First-principles data

* LiZnSH (R-3m): PET-MAD-S 1.6 (machine-learned potential) E_f -0.75 eV per atom
* tetragonal NiCu2Sn (P4/mmm, No. 123): DFT (PBEsol) E_f -0.07 eV per atom [measured: NiCu2Sn (alloy, Fm-3m): formation enthalpy = -56.39 kJ/mol (298 K, tin solution drop calorimetry)]
* Cu3AsSe4 (P-43m): TPSS E_f -0.07 eV per atom [measured: Cu3AsSe4 (I-42m): formation enthalpy = -146.3 kJ/mol (powder, 298 K, EMF)]
* monoclinic Nb6Al2InC3 (Cm, No. 8): DFT (r2SCAN) E_f -0.59 eV per atom
* hexagonal Sr2Ge3Al (P-6m2, No. 187): DFT (PBEsol) E_f -0.48 eV per atom
* SrAl2Te4 (P4/nbm): MACE-MPA-0+D3(BJ) (machine-learned potential) E_f -0.81 eV per atom
* AgSeO4 (P-1): revTPSS (remark: doubtful: it includes the strain energy of another functional's geometry) E_f -0.33 eV per atom
* In4Al2AsBi5 (P3m1): DFT (r2SCAN) E_f -0.07 eV per atom
* hexagonal ZrNi2In (P63/mmc, No. 194): SCAN E_f -0.48 eV per atom
* monoclinic Ga2Hf2O7 (C2/m, No. 12): DFT (PBEsol) E_f -2.67 eV per atom
* TaSi2C3 (P3m1): DFT-LDA E_f 0.00 eV per atom
* BaSrPdAg (Amm2): vdW-DF-cx E_f -0.45 eV per atom
* monoclinic ordered Al0.75Ga0.25P0.5Sb0.5 (C2, No. 5): MS2 (remark: doubtful: it includes the strain energy of another functional's geometry) E_f -0.40 eV per atom
* monoclinic Nb5Mo3C4 (Cm, No. 8): DFT (r2SCAN) E_f -0.45 eV per atom
* orthorhombic MoRu3 (Pmm2, No. 25): DFT (PBEsol) E_f -0.03 eV per atom
* orthorhombic PdSn4 (Ccce, No. 68): DFT (r2SCAN) E_f -0.15 eV per atom [measured: formation enthalpy = -135 kJ/mol]